{"formula": "tetragonal RuNiSi4", "sg": "P4/mmm", "xc": "DFT-PBEsol", "ρ [g/cc]": 5.429, "nearest-neighbor distance averaged over all atoms [Å]": 2.354, "unit cell dimension a [Å]": 3.840, "cell length c [Å]": 5.643, "mean distance d_avg of the 8 nearest atoms from the Ni site [Å]": 2.339}
{"formula": "rutile FeF2", "sg": "P42/mnm", "xc": "DFT-PBEsol", "maximum local spin moment [μ_B]": 3.579, "expt.": "ordered moment 3.93 μB (rutile, single crystal, for Fe, high-energy nonresonant magnetic x-ray diffraction)"}
{"formula": "tetragonal Al2PAs", "sg": "P-4m2", "xc": "PET-OMAD-S (machine-learned potential)", "lowest zone-center optical phonon frequency (negative if imaginary) [cm⁻¹]": 79.36}
{"formula": "CoNiBr4", "case": "ultrathin sheet", "xc": "DFT-PBE", "electron affinity (EA) [eV]": 5.59}
{"formula": "Na2TaNbO6", "sg": "P4mm", "xc": "SevenNet-l3i5+D3(BJ) (machine-learned potential)", "atomic volume [Å3/atom]": 12.6}
{"formula": "Li3CaMnN3", "sg": "R-3", "xc": "DFT-HSE06", "magnetic moment [μ_B/atom]": 0.00}
{"formula": "hexagonal NiMn", "sg": "P-6m2", "xc": "DFT-PBEsol", "remark": "doubtful", "electronic density of states near the Fermi level (within about 0.2 eV) [states/eV per atom]": 1.521, "mean Fermi velocity ⟨vF⟩ [10⁵ m/s]": 2.713}
{"formula": "cubic indium", "sg": "Pm-3m", "xc": "PW91", "calculated band-gap energy [eV]": 0.00, "expt.": "In (I4/mmm): band gap 0 eV (a metal, no gap)"}
{"formula": "alpha-Bi2SeO5", "sg": "Aem2", "case": "-4.5% biaxial strain in (100), no Poisson relaxation", "xc": "DFT-HSE06", "calculated minimum direct band gap [eV]": 3.673}
{"formula": "TiSiO4", "sg": "P2", "xc": "MACE-MPA-0 (machine-learned potential)", "lowest zone-center optical phonon frequency (negative if imaginary) [cm⁻¹]": 40.62}
{"formula": "rhombohedral phosphorus triiodide", "sg": "R-3", "case": "uniaxial strain ε = -0.5% along [1-100]", "xc": "DFT-HSE06", "calculated band-gap energy [eV]": 2.67}
{"formula": "monoclinic SnSi7", "sg": "P21/m", "case": "+1.6% strain along the [001] axis, no transverse cell relaxation", "xc": "GFN1-xTB (tight binding)", "electronic density of states near the Fermi level (within about 0.4 eV) [states/eV per atom]": 0.131, "E(ε) − E(0) [meV/atom]": 2.651, "longitudinal stress in uniaxial tension (+) or compression (−) [GPa]": 2.236}
{"formula": "orthorhombic TaW2CN2", "sg": "Amm2", "xc": "DFT-PBEsol", "ρ [g/cc]": 15.69, "nearest-neighbor distance averaged over all atoms [Å]": 2.181, "unit cell dimension a [Å]": 2.850, "cell length b [Å]": 2.903, "cell length c [Å]": 15.06, "mean distance d_avg of the 6 nearest atoms from the Ta site [Å]": 2.227}
{"formula": "monoclinic Sn3CGe2", "sg": "Cm", "xc": "DFT-PBEsol", "formation energy per atom [eV per atom]": 0.45}
{"formula": "KH", "sg": "Fm-3m", "xc": "PBE+D3(BJ)", "remark": "without LO-TO splitting", "maximum zone-center phonon frequency (no LO-TO splitting) [cm⁻¹]": 494}
{"formula": "tetragonal AgIn", "sg": "P4/mmm", "xc": "DFT-PBE", "atomic volume [Å3/atom]": 21.4}